Calculated properties

Measurements on Mn7C3 (Pnma) find a volume of 9.46 Å³/atom (298 K, diffraction). r2SCAN gives Mn7C3 (Pnma, orthorhombic) a volume of 10 Å³/atom.
r2SCAN+rVV10 predicts that ZnGe4(AsO4)6 (R-3, rhombohedral) has an electrons' distance to the next band at their edge of 2.03 eV, a holes' least distance to the next band, among the states near their edge of 0.00 eV, a hole mass in the lightest direction of 14.00 mₑ, a hole mass in the heaviest direction of 18.55 mₑ, a distance from the holes' edge to the other spin's of 0.00 eV and a holes' distance to the next band at their edge of 0.00 eV.
r2SCAN gives Ba8ScHf3Ta4O24 (P4/mmm) a density of 8.21 g/cm³, an energy above competing phases of 28 meV/atom, a cohesive energy of 6.90 eV/atom and a states at Fermi level of 0.22 per eV per atom.
PBEsol gives PrRuSi (P4/nmm) (face: (0 0 1)) a share of the equilibrium shape on {001} of 52 %.